First-principles data

ordered AgCl₀.₆I₀.₄ (space group Immm, #71)
functional: PBEsol
a-axis lattice constant: 4.045 Å
lattice parameter b: 5.718 Å
cell parameter along the c axis: 19.77 Å
crystal density: 6.533 g/cm^3
average nearest-neighbour interatomic distance: 2.755 Å
shortest Cl–X distance (X in the first shell): 2.701 Å

infinite-layer CaFeO₂ (space group P4/mmm, #123)
functional: PBE
a-axis lattice constant: 3.855 Å
cell parameter along the c axis: 3.221 Å
crystal density: 4.438 g/cm^3
average nearest-neighbour interatomic distance: 2.073 Å
lab value: a = 3.891, c = 3.354 Å (diffraction)

RuPtO4 (space group Cmmm), +1.5% uniaxial strain along [010]
functional: PBEsol
a-axis lattice constant: 6.365 Å
lattice parameter b: 6.461 Å
cell parameter along the c axis: 3.116 Å
crystal density: 9.333 g/cm^3
average nearest-neighbour interatomic distance: 1.957 Å
shortest Pt–X distance (X in the first shell): 2.001 Å

HgZnCl4, sheet, +1.5% uniaxial strain in its plane, at right angles to a shortest lattice vector
functional: PBE
a-axis lattice constant: 3.769 Å
lattice parameter b: 6.650 Å
average nearest-neighbour interatomic distance: 2.537 Å
thickness between the outermost atoms: 2.880 Å
shortest Zn–X distance (X in the first shell): 2.478 Å
distance from Zn to its farthest first-shell neighbor: 2.541 Å

Ru₂CoNi intermetallic (space group R-3m, #166)
functional: PBEsol
a-axis lattice constant: 2.584 Å
cell parameter along the c axis: 24.84 Å
crystal density: 11.09 g/cm^3
average nearest-neighbour interatomic distance: 2.541 Å
shortest Co–X distance (X in the first shell): 2.531 Å
distance from Co to its farthest first-shell neighbor: 2.584 Å

Ta3Nb3AsP5 (space group Cm)
functional: PBEsol
a-axis lattice constant: 11.82 Å
lattice parameter b: 3.336 Å
cell parameter along the c axis: 10.00 Å
crystal density: 9.229 g/cm^3
average nearest-neighbour interatomic distance: 2.517 Å
∠(a, c) of the conventional cell: 106.3 degrees

K2NiF4-type Sr₂VO₄, +0.75% (110) biaxial strain
functional: r2SCAN
a-axis lattice constant: 3.805 Å
cell parameter along the c axis: 12.83 Å
crystal density: 5.190 g/cm^3
average nearest-neighbour interatomic distance: 2.111 Å
shortest V–X distance (X in the first shell): 1.902 Å
distance from V to its farthest first-shell neighbor: 2.014 Å
lab value: unstrained Sr2VO4 (K2NiF4 type, I4/mmm): a = 3.837, c = 12.576 Å (powder, X-ray and neutron diffraction)

α-CsPbI₃ (space group Pm-3m, #221), under 4 GPa pressure
functional: PBEsol
a-axis lattice constant: 5.945 Å
crystal density: 5.697 g/cm^3
average nearest-neighbour interatomic distance: 3.219 Å
shortest I–X distance (X in the first shell): 2.972 Å
distance from I to its farthest first-shell neighbor: 2.972 Å
volumetric change: -14.51 %
lab value: CsPbI3 (cubic perovskite, Pm-3m) at ambient pressure: a = 6.289 Å

SiPbN₂F₂ (space group Cmmm, #65)
functional: PBEsol
a-axis lattice constant: 6.257 Å
lattice parameter b: 7.501 Å
cell parameter along the c axis: 2.989 Å
crystal density: 7.135 g/cm^3
average nearest-neighbour interatomic distance: 1.897 Å

B₆O (space group R-3m, #166), -4.5% strain applied along the [0001] axis
functional: r2SCAN
a-axis lattice constant: 5.396 Å
cell parameter along the c axis: 11.73 Å
crystal density: 2.725 g/cm^3
average nearest-neighbour interatomic distance: 1.559 Å
shortest O–X distance (X in the first shell): 1.497 Å
distance from O to its farthest first-shell neighbor: 1.497 Å
lab value: unstrained B6O (B4C type, R-3m): density 2.64 g/cm³ (powder); unstrained B6O (R-3m): a = 5.367, c = 12.325 Å

Mo₃SnS₅Se₃ (space group P3m1, #156)
functional: PBE+D3(BJ)
a-axis lattice constant: 3.307 Å
cell parameter along the c axis: 24.37 Å
crystal density: 5.784 g/cm^3
average nearest-neighbour interatomic distance: 2.490 Å

MoAg₆ intermetallic (space group Fm-3m, #225), -1% strain applied along the [111] axis
functional: PBEsol
a-axis lattice constant: 8.043 Å
crystal density: 9.488 g/cm^3
average nearest-neighbour interatomic distance: 2.831 Å
shortest Ag–X distance (X in the first shell): 2.831 Å
distance from Ag to its farthest first-shell neighbor: 2.857 Å
mean transverse normal strain: 0.373 %

beta1-NiZn (space group P4/mmm)
functional: PBEsol
a-axis lattice constant: 2.669 Å
cell parameter along the c axis: 3.228 Å
crystal density: 8.960 g/cm^3
average nearest-neighbour interatomic distance: 2.483 Å
shortest Ni–X distance (X in the first shell): 2.483 Å
distance from Ni to its farthest first-shell neighbor: 2.669 Å
lab value: a = 2.751, c = 3.211 Å (tetragonal)

Ru2O3 (space group C2/c)
functional: PBE
a-axis lattice constant: 8.343 Å
lattice parameter b: 5.298 Å
cell parameter along the c axis: 5.443 Å
crystal density: 7.824 g/cm^3
average nearest-neighbour interatomic distance: 2.028 Å
∠(a, c) of the conventional cell: 118.0 degrees

Sc₂Hf₃C₄P (space group R3m, #160)
functional: PBEsol
a-axis lattice constant: 3.301 Å
cell parameter along the c axis: 42.29 Å
crystal density: 8.795 g/cm^3
average nearest-neighbour interatomic distance: 2.309 Å

Ba₂AuSbTe₄ (space group Pmmm, #47)
functional: r2SCAN
a-axis lattice constant: 4.725 Å
lattice parameter b: 6.512 Å
cell parameter along the c axis: 9.790 Å
crystal density: 6.084 g/cm^3
average nearest-neighbour interatomic distance: 3.228 Å

magnesium cadmium cobalt oxide MgCd₂CoO₄ (space group Cm, #8), -3% strain applied along the [001] axis
functional: PBEsol
a-axis lattice constant: 5.912 Å
lattice parameter b: 3.415 Å
cell parameter along the c axis: 10.81 Å
crystal density: 5.663 g/cm^3
average nearest-neighbour interatomic distance: 2.013 Å
shortest Cd–X distance (X in the first shell): 2.140 Å

lanthanum yttrium oxide LaYO₃ (space group P3m1, #156)
functional: PBE
a-axis lattice constant: 3.816 Å
cell parameter along the c axis: 6.054 Å
crystal density: 6.000 g/cm^3
average nearest-neighbour interatomic distance: 2.334 Å
shortest Y–X distance (X in the first shell): 2.231 Å
distance from Y to its farthest first-shell neighbor: 2.245 Å

B20 CoGe
functional: PBEsol
a-axis lattice constant: 4.575 Å
crystal density: 9.123 g/cm^3
average nearest-neighbour interatomic distance: 2.365 Å
shortest Ge–X distance (X in the first shell): 2.365 Å
distance from Ge to its farthest first-shell neighbor: 2.838 Å
lab value: a = 4.631 Å (cubic B20 (FeSi type), powder, earlier published value); CoGe (Ni3Sn4 type, C2/m): density 8.24 g/cm³ (pycnometric)

FePdPt2 (space group Pmmm)
functional: PBEsol
a-axis lattice constant: 3.823 Å
lattice parameter b: 3.836 Å
cell parameter along the c axis: 3.865 Å
crystal density: 16.18 g/cm^3
average nearest-neighbour interatomic distance: 2.708 Å
shortest Pt–X distance (X in the first shell): 2.708 Å

Bi4Se3Te3 (space group Cm)
functional: PBE+D3(BJ)
a-axis lattice constant: 15.21 Å
lattice parameter b: 4.182 Å
cell parameter along the c axis: 9.469 Å
crystal density: 8.042 g/cm^3
average nearest-neighbour interatomic distance: 2.884 Å
∠(a, c) of the conventional cell: 93.87 degrees

KAgBr2 (space group P-3m1)
functional: PBEsol
a-axis lattice constant: 4.236 Å
cell parameter along the c axis: 7.234 Å
crystal density: 4.532 g/cm^3
average nearest-neighbour interatomic distance: 2.961 Å
shortest K–X distance (X in the first shell): 3.231 Å
distance from K to its farthest first-shell neighbor: 3.617 Å

ordered KCl₀.₅Br₀.₅ (space group P4/mmm, #123), under 3 GPa pressure
functional: PBE
a-axis lattice constant: 4.415 Å
cell parameter along the c axis: 6.244 Å
crystal density: 2.641 g/cm^3
average nearest-neighbour interatomic distance: 3.122 Å
shortest Br–X distance (X in the first shell): 3.122 Å
distance from Br to its farthest first-shell neighbor: 3.122 Å

rock salt LaAs, +1% strain applied along the [111] axis
functional: PBEsol
a-axis lattice constant: 6.118 Å
crystal density: 6.204 g/cm^3
average nearest-neighbour interatomic distance: 3.059 Å
shortest La–X distance (X in the first shell): 3.059 Å
distance from La to its farthest first-shell neighbor: 3.059 Å
mean transverse normal strain: -0.320 %
lab value: unstrained LaAs (Fm-3m): a = 6.125 Å (diffraction)

Co2PdPtCu4 (space group P4mm), at 15 GPa
functional: PBE
a-axis lattice constant: 2.628 Å
cell parameter along the c axis: 13.66 Å
crystal density: 11.86 g/cm^3
average nearest-neighbour interatomic distance: 2.484 Å
shortest Pd–X distance (X in the first shell): 2.556 Å
distance from Pd to its farthest first-shell neighbor: 2.628 Å

TlGaCl₂Br₂ (space group C2/m, #12)
functional: rev-vdW-DF2
a-axis lattice constant: 11.53 Å
lattice parameter b: 3.717 Å
cell parameter along the c axis: 8.201 Å
crystal density: 5.158 g/cm^3
average nearest-neighbour interatomic distance: 2.598 Å
∠(a, c) of the conventional cell: 112.3 degrees

WCS (space group C2/m, #12)
functional: r2SCAN
a-axis lattice constant: 8.325 Å
lattice parameter b: 3.094 Å
cell parameter along the c axis: 6.536 Å
crystal density: 10.62 g/cm^3
average nearest-neighbour interatomic distance: 2.070 Å
∠(a, c) of the conventional cell: 122.1 degrees

ordered NbW₀.₅Mo₀.₅ (space group Pmm2, #25)
functional: PBE
a-axis lattice constant: 3.228 Å
lattice parameter b: 4.566 Å
cell parameter along the c axis: 9.168 Å
crystal density: 11.44 g/cm^3
average nearest-neighbour interatomic distance: 2.775 Å
shortest Nb–X distance (X in the first shell): 2.786 Å

monoclinic WO3 (space group P21/c), -1.6% biaxial strain in the (001) plane
functional: PBEsol
a-axis lattice constant: 7.501 Å
lattice parameter b: 7.378 Å
cell parameter along the c axis: 7.748 Å
crystal density: 7.184 g/cm^3
average nearest-neighbour interatomic distance: 1.810 Å
shortest W–X distance (X in the first shell): 1.778 Å
lab value: WO3 (monoclinic, P21/c): a = 7.297, b = 7.528, c = 7.68 Å (powder, P21/n setting, XRD Rietveld refinement, on the paper's own axes); unstrained WO3 (P21/c): density 7.16 g/cm³

Zn₂AsBr (space group R3m, #160)
functional: LDA
a-axis lattice constant: 4.050 Å
cell parameter along the c axis: 19.86 Å
crystal density: 5.044 g/cm^3
average nearest-neighbour interatomic distance: 2.396 Å
shortest Zn–X distance (X in the first shell): 2.311 Å
distance from Zn to its farthest first-shell neighbor: 2.343 Å

EuRhAl₄ intermetallic (space group Pmma, #51)
functional: PBE+U
a-axis lattice constant: 7.878 Å
lattice parameter b: 4.129 Å
cell parameter along the c axis: 7.132 Å

bulk Janus 3R-MoSSe, -1% (0001) biaxial strain
functional: PBE+D3(BJ)
a-axis lattice constant: 3.185 Å
cell parameter along the c axis: 18.57 Å
crystal density: 6.322 g/cm^3
average nearest-neighbour interatomic distance: 2.438 Å
shortest Mo–X distance (X in the first shell): 2.397 Å
distance from Mo to its farthest first-shell neighbor: 2.519 Å